PET-OMat-S (machine-learned potential) gives rhombohedral HfSSe [No. 160] an isotropic shear modulus μ (Hill approximation) of 27.04 GPa, a modulus of elasticity (Hill average) of 67.37 GPa, an elastic stiffness coefficient c11 of 86.04 GPa, an elastic stiffness coefficient c12 of 26.50 GPa, an elastic stiffness coefficient c13 of 21.52 GPa and an elastic stiffness coefficient c33 of 86.88 GPa.
MACE-MPA-0 (machine-learned potential) predicts that orthorhombic AgIrW2 [No. 25] has an isotropic shear modulus μ (Hill approximation) of 82.74 GPa, a modulus of elasticity (Hill average) of 225.6 GPa, a Voigt-Reuss-Hill Poisson ratio ν_VRH of 0.363, a longitudinal sound speed in the polycrystalline material of 4.659 km/s, a vt (polycrystal) of 2.157 km/s and a θD from elastic constants of 289.6 K.
DFT (PBEsol) gives orthorhombic O4SiSn [No. 65] an isotropic shear modulus μ (Hill approximation) of 128.5 GPa, a modulus of elasticity (Hill average) of 327.7 GPa, a Voigt-Reuss-Hill Poisson ratio ν_VRH of 0.275, a longitudinal sound speed in the polycrystalline material of 8.406 km/s and a vt (polycrystal) of 4.683 km/s.
PET-OMat-S (machine-learned potential) gives orthorhombic Mg7PbSe6Te2 [No. 38] an isotropic shear modulus μ (Hill approximation) of 9.50 GPa, a modulus of elasticity (Hill average) of 26.35 GPa, a Voigt-Reuss-Hill Poisson ratio ν_VRH of 0.388, a longitudinal sound speed in the polycrystalline material of 3.691 km/s, a vt (polycrystal) of 1.582 km/s and a θD from elastic constants of 170.8 K.
DFT (PBE) gives cubic strontium hafnium selenide [No. 221] an isotropic shear modulus μ (Hill approximation) of 30.84 GPa, a modulus of elasticity (Hill average) of 79.65 GPa, an elastic stiffness coefficient c11 of 121.2 GPa, an elastic stiffness coefficient c12 of 34.86 GPa and an elastic stiffness coefficient c44 of 24.57 GPa.
MACE-MPA-0 (machine-learned potential) predicts that EuPdCdZn [F-43m] has an isotropic shear modulus μ (Hill approximation) of 2.90 GPa, a modulus of elasticity (Hill average) of 8.53 GPa, an elastic stiffness coefficient c11 of 61.48 GPa, an elastic stiffness coefficient c12 of 46.60 GPa, an elastic stiffness coefficient c44 of 1.35 GPa and a Voigt-Reuss-Hill Poisson ratio ν_VRH of 0.472.
PET-OMat-S (machine-learned potential) gives cubic TaZn2 [No. 227] an isotropic shear modulus μ (Hill approximation) of 87.34 GPa, a modulus of elasticity (Hill average) of 220.6 GPa, an elastic stiffness coefficient c11 of 278.3 GPa, an elastic stiffness coefficient c12 of 93.20 GPa and an elastic stiffness coefficient c44 of 84.02 GPa.
SevenNet-l3i5 (machine-learned potential) predicts that rhombohedral MgO4Sc2 [No. 160] has an isotropic shear modulus μ (Hill approximation) of 57.45 GPa, a modulus of elasticity (Hill average) of 151.9 GPa, an elastic stiffness coefficient c11 of 242.1 GPa, an elastic stiffness coefficient c12 of 143.9 GPa, an elastic stiffness coefficient c13 of 86.69 GPa and an elastic stiffness coefficient c33 of 190.8 GPa.
PET-OMat-S (machine-learned potential) predicts that rhombohedral Mo3Ta5 [No. 155] has an isotropic shear modulus μ (Hill approximation) of 77.46 GPa, a modulus of elasticity (Hill average) of 207.0 GPa, an elastic stiffness coefficient c11 of 311.0 GPa, an elastic stiffness coefficient c12 of 152.9 GPa, an elastic stiffness coefficient c13 of 172.7 GPa and an elastic stiffness coefficient c33 of 278.1 GPa.
rigid-ion Morse (force field) gives SrCaZr2O6 [P4/mmm] an isotropic shear modulus μ (Hill approximation) of 98.65 GPa, a modulus of elasticity (Hill average) of 251.0 GPa, an elastic stiffness coefficient c11 of 415.0 GPa, an elastic stiffness coefficient c12 of 68.59 GPa, an elastic stiffness coefficient c13 of 67.55 GPa and an elastic stiffness coefficient c33 of 415.5 GPa.
DFT (PBE) predicts that aluminum antimonide has an isotropic shear modulus μ (Hill approximation) of 28.76 GPa, a modulus of elasticity (Hill average) of 72.26 GPa, an elastic stiffness coefficient c11 of 76.50 GPa, an elastic stiffness coefficient c12 of 35.95 GPa and an elastic stiffness coefficient c44 of 36.35 GPa. As measured, it has a shear modulus of 32.5 GPa (isotropic average), a Young's modulus of 83 GPa (polycrystal, 298 K), a C11 of 89.4 GPa (300 K), a C12 of 44.2 GPa (ZnS type, single crystal, adiabatic) and a C44 of 41.55 GPa (sphalerite, 300 K, ultrasonic wave propagation).
MACE-MPA-0 (machine-learned potential) predicts that monoclinic HgIn2Mg2Pb [No. 6] has an isotropic shear modulus μ (Hill approximation) of 5.51 GPa, a modulus of elasticity (Hill average) of 15.70 GPa, a Voigt-Reuss-Hill Poisson ratio ν_VRH of 0.426, a longitudinal sound speed in the polycrystalline material of 2.394 km/s, a vt (polycrystal) of 0.859 km/s and a θD from elastic constants of 98.76 K.
MACE-MPA-0 (machine-learned potential) predicts that rhombohedral CdO6Sn2Zn [No. 146] has an isotropic shear modulus μ (Hill approximation) of 35.54 GPa, a modulus of elasticity (Hill average) of 97.64 GPa, an elastic stiffness coefficient c11 of 248.1 GPa, an elastic stiffness coefficient c12 of 124.5 GPa, an elastic stiffness coefficient c13 of 74.89 GPa and an elastic stiffness coefficient c33 of 162.1 GPa.
MACE-MPA-0 (machine-learned potential) predicts that orthorhombic gallium vanadate [No. 65] has an isotropic shear modulus μ (Hill approximation) of 82.10 GPa, a modulus of elasticity (Hill average) of 212.8 GPa, a Voigt-Reuss-Hill Poisson ratio ν_VRH of 0.296, a longitudinal sound speed in the polycrystalline material of 7.561 km/s, a vt (polycrystal) of 4.071 km/s and a θD from elastic constants of 621.6 K.
MACE-MPA-0 (machine-learned potential) predicts that tetragonal CoMn2Ni2 [No. 107] has an isotropic shear modulus μ (Hill approximation) of 86.51 GPa, a modulus of elasticity (Hill average) of 224.8 GPa, an elastic stiffness coefficient c11 of 330.3 GPa, an elastic stiffness coefficient c12 of 79.35 GPa, an elastic stiffness coefficient c13 of 150.5 GPa and an elastic stiffness coefficient c33 of 259.8 GPa.
MACE-MPA-0 (machine-learned potential) predicts that rocksalt thorium mononitride has an isotropic shear modulus μ (Hill approximation) of 82.08 GPa, a modulus of elasticity (Hill average) of 212.1 GPa, an elastic stiffness coefficient c11 of 292.2 GPa, an elastic stiffness coefficient c12 of 109.1 GPa, an elastic stiffness coefficient c44 of 76.30 GPa and a Voigt-Reuss-Hill Poisson ratio ν_VRH of 0.292.
Stillinger-Weber (force field) gives rhombohedral STe4Zn5 [No. 160] an isotropic shear modulus μ (Hill approximation) of 26.76 GPa, a modulus of elasticity (Hill average) of 71.14 GPa, an elastic stiffness coefficient c11 of 115.5 GPa, an elastic stiffness coefficient c12 of 57.03 GPa, an elastic stiffness coefficient c13 of 45.30 GPa and an elastic stiffness coefficient c33 of 101.4 GPa.
MACE-MPA-0 (machine-learned potential) predicts that cubic Cu4LiY [No. 216] has an isotropic shear modulus μ (Hill approximation) of 30.93 GPa, a modulus of elasticity (Hill average) of 81.31 GPa, an elastic stiffness coefficient c11 of 107.0 GPa, an elastic stiffness coefficient c12 of 56.12 GPa, an elastic stiffness coefficient c44 of 35.23 GPa and a Voigt-Reuss-Hill Poisson ratio ν_VRH of 0.315.
DFT (LDA) predicts that cubic titanium(IV) sulfide [No. 227] has an isotropic shear modulus μ (Hill approximation) of 36.62 GPa, a modulus of elasticity (Hill average) of 91.86 GPa, an elastic stiffness coefficient c11 of 98.64 GPa, an elastic stiffness coefficient c12 of 44.09 GPa, an elastic stiffness coefficient c44 of 44.61 GPa and a Voigt-Reuss-Hill Poisson ratio ν_VRH of 0.254.
rigid-ion Morse (force field) predicts that trigonal CaO3Sr2 [No. 164] has an isotropic shear modulus μ (Hill approximation) of 48.00 GPa, a modulus of elasticity (Hill average) of 121.9 GPa, an elastic stiffness coefficient c11 of 147.0 GPa, an elastic stiffness coefficient c12 of 50.34 GPa, an elastic stiffness coefficient c13 of 66.02 GPa and an elastic stiffness coefficient c33 of 135.4 GPa.
MACE-MPA-0 (machine-learned potential) predicts that hexagonal Fe2MnPt [No. 187] has an isotropic shear modulus μ (Hill approximation) of 50.47 GPa, a modulus of elasticity (Hill average) of 135.2 GPa, an elastic stiffness coefficient c11 of 245.2 GPa, an elastic stiffness coefficient c12 of 138.8 GPa, an elastic stiffness coefficient c13 of 63.49 GPa and an elastic stiffness coefficient c33 of 247.1 GPa.
PET-OMAD-S (machine-learned potential) predicts that tetragonal N5Sc3Y2 [No. 139] has an isotropic shear modulus μ (Hill approximation) of 140.5 GPa, a modulus of elasticity (Hill average) of 334.3 GPa, an elastic stiffness coefficient c11 of 364.2 GPa, an elastic stiffness coefficient c12 of 91.81 GPa, an elastic stiffness coefficient c13 of 82.73 GPa and an elastic stiffness coefficient c33 of 372.7 GPa.
PET-OMat-S (machine-learned potential) predicts that B2 NiAl [Pm-3m] has an isotropic shear modulus μ (Hill approximation) of 73.47 GPa, a modulus of elasticity (Hill average) of 190.8 GPa, an elastic stiffness coefficient c11 of 204.5 GPa, an elastic stiffness coefficient c12 of 134.2 GPa and an elastic stiffness coefficient c44 of 119.8 GPa. When NiAl (Pm-3m) is measured, the shear modulus is 71.5 GPa (polycrystal, 295 K), the Young's modulus is 183.1 GPa (ultrasonic pulse-echo), the C11 is 211.5 GPa (B2), the C12 is 143 GPa (B2, single crystal, 298 K) and the C44 is 116.8 GPa (single crystal).
Stillinger-Weber (force field) predicts that rhombohedral Hg5S4Se [No. 160] has an isotropic shear modulus μ (Hill approximation) of 22.96 GPa, a modulus of elasticity (Hill average) of 61.60 GPa, an elastic stiffness coefficient c11 of 98.53 GPa, an elastic stiffness coefficient c12 of 49.86 GPa, an elastic stiffness coefficient c13 of 46.09 GPa and an elastic stiffness coefficient c33 of 101.7 GPa.